Computed values

[hybrid DFT (HSE06)] K2NiF4-type Ca₂SiO₄, S dopant on an O site (next to 2 Si), 1/20 substitution: cell length c = 11.58 Å, mean dopant-site bond length (CN = 2) = 2.169 Å, volume change per atom = 6.154 %
[DFT (PBEsol)] K₂PtBr₄ (space group No. 123) (remark: doubtful): cell length c = 4.338 Å [lab value: a = 7.35, c = 4.326 Å (cell quoted from ICSD 6063)]
[DFT (r2SCAN)] Cs₂NaNbOF₅ (space group No. 107) (remark: doubtful: two programs disagree under PBEsol): cell length c = 8.742 Å
[DFT (r2SCAN)] Sn₃GeSi₂N₈ (space group No. 160), As dopant on a N site (next to 2 Si and 2 Sn), 1/16 substitution: cell length c = 14.90 Å, mean dopant-site bond length (CN = 4) = 2.401 Å, volume change per atom = 8.468 %
[HSE06+D3] TeP₂O₆F₂ (space group No. 147) (remark: doubtful: two programs disagree under rev-vdW-DF2): cell length c = 6.813 Å
[hybrid DFT (HSE06)] ZrGeO₄ (space group No. 88), Pd dopant on a Ge site, 1/4 substitution: cell length c = 10.48 Å, mean dopant-site bond length (CN = 4) = 1.950 Å, volume change per atom = 1.050 %
[DFT (r2SCAN)] BiGaO3 (space group R-3), S substituting for O, 1 in 24 (remark: doubtful): cell length c = 20.99 Å
[DFT (r2SCAN)] LaPt₂Zn₂ (space group No. 139) (remark: doubtful): cell length c = 11.85 Å
[DFT (r2SCAN)] YbOs2 (space group P63/mmc), Lu substituting for Yb, 1 in 12 (remark: doubtful): cell length c = 8.693 Å
[DFT (r2SCAN)] Sr₂Pt₄Ga₃Si (space group No. 21): cell length c = 9.996 Å
[r2SCAN+D3(BJ)] ZnRe2O8 (space group P-3m1) (remark: doubtful: the pseudopotential, basis or grid may have caused an error): cell length c = 6.056 Å, density ρ = 5.452 g/cm^3, mean spacing of neighbouring layers = 6.056 Å [lab value: c = 6.159 Å (single crystal, 295 K, single-crystal X-ray diffraction); ZnRe2O8 (phase not stated): density = 5.46 g/cm³]
[DFT (r2SCAN)] anatase TiO₂ (space group No. 141), Br dopant on an O site, 1/20 substitution: cell length c = 9.521 Å, mean dopant-site bond length (CN = 3) = 2.475 Å, volume change per atom = 4.520 %
[rVV10] InSnGaF₆ (space group No. 143) (remark: doubtful): cell length c = 5.025 Å
[DFT (PBEsol)] Cu4Al3 (space group R-3), Zn substituting for Cu (next to 7 Al and 7 Cu), 12.5% Zn: cell length c = 5.163 Å, mean dopant-site bond length (CN = 14) = 2.769 Å, volume change per atom = 3.028 %
[r2SCAN+D3(BJ)] 2H-NbSe₂, Sc dopant on a Nb site, doped with 25% scandium (remark: doubtful: a label or description may not fit the structure that was computed): cell length c = 13.04 Å
[DFT (r2SCAN)] Nb₅Te₄ (space group No. 87), Sc dopant on a Nb site (7-fold site), 1/15 substitution: cell length c = 4.095 Å, volume change per atom = 8.468 %
[r2SCAN+rVV10] InSiTe₃ (space group No. 162), Al dopant on a Te site, 1/18 substitution: cell length c = 7.134 Å, average distance from the impurity site to its closest neighbour = 2.455 Å, volume change per atom = 0.961 %
[r2SCAN+rVV10] Sn₂PtSe₆ (space group No. 148) (remark: doubtful: two programs disagree under rev-vdW-DF2): cell length c = 18.08 Å, mean spacing of neighbouring layers = 6.025 Å
[hybrid DFT (HSE06)] KH₄F₅ (space group No. 88), Cs dopant on a K site, 1/4 substitution (remark: doubtful: two programs disagree under PBEsol): cell length c = 13.60 Å
[DFT (PBEsol)] Mn₅Si₃ (space group No. 193), Sb dopant on a Si site, doped with 16.7% antimony: cell length c = 4.763 Å, mean dopant-site bond length (CN = 11) = 2.642 Å, volume change per atom = 13.88 %
[DFT (PBEsol)] Cu₃SbTe₄ (space group No. 42): cell length c = 11.98 Å, density ρ = 6.295 g/cm^3, average nearest-neighbor distance = 2.570 Å, mean bond length at the Sb site for 4-fold coordination = 2.839 Å
[DFT (PBEsol)] Mn₂GeS₄ (space group No. 141), Br dopant on a S site, 1/16 substitution: cell length c = 10.27 Å, mean dopant-site bond length (CN = 4) = 2.844 Å, volume change per atom = 9.654 %
[r2SCAN+D3(BJ)] 6R-TaS₂ (space group No. 160), N dopant on a S site (site 1 of 4), 1/16 substitution (remark: doubtful): cell length c = 35.72 Å
[DFT (PBEsol)] Tl2SnTe5 (space group Fmmm), As substituting for Te (site 2 of 4), 1 in 20: cell length c = 14.90 Å, mean dopant-site bond length (CN = 4) = 2.839 Å, volume change per atom = -1.255 %
[DFT (r2SCAN)] Ruddlesden–Popper Sr₄Cr₃O₁₀, S dopant on an O site (site 4 of 4), doped with 5% sulfur (remark: not the ground state): cell length c = 27.84 Å, mean dopant-site bond length (CN = 2) = 2.205 Å, volume change per atom = 5.232 %
[r2SCAN+rVV10] HgInCl (space group No. 139), Zn dopant on a Hg site, doped with 25% zinc: cell length c = 17.57 Å, volume change per atom = -5.372 %
[DFT (r2SCAN)] MoSi2-type Au₂Al (space group No. 139) (remark: doubtful): cell length c = 8.829 Å
[hybrid DFT (HSE06)] SrTa₄O₁₁ (space group No. 182), S dopant on an O site (site 2 of 3), 1/22 substitution: cell length c = 12.29 Å, mean dopant-site bond length (CN = 2) = 2.353 Å, volume change per atom = 3.417 %
[DFT (PBEsol)] La₂Rh₃PdGa₄ (space group No. 21), Sn dopant on a Ga site (site 1 of 3), 1/12 substitution: cell length c = 10.27 Å, mean dopant-site bond length (CN = 4) = 2.638 Å, volume change per atom = 1.230 %
[DFT (r2SCAN)] MoIrRh3Ni3 (space group P-4m2): cell length c = 7.526 Å, density ρ = 12.49 g/cm^3, average nearest-neighbor distance = 2.612 Å, mean bond length at the Mo site for 12-fold coordination = 2.638 Å
[DFT (r2SCAN)] Pd₃Au₂In₂Sn (space group No. 160), Pt dopant on a Pd site (next to 4 Au, 4 In and 3 Pd), doped with 16.7% platinum (remark: doubtful: differences from other cells or methods may come from unequal k-meshes, smearings or other settings): cell length c = 27.30 Å, volume change per atom = 0.315 %
[DFT (r2SCAN)] AcCd₂BiO₆ (space group No. 146), Au dopant on a Cd site (site 2 of 2), 1/6 substitution: cell length c = 15.60 Å, mean dopant-site bond length (CN = 6) = 2.266 Å, volume change per atom = 1.312 %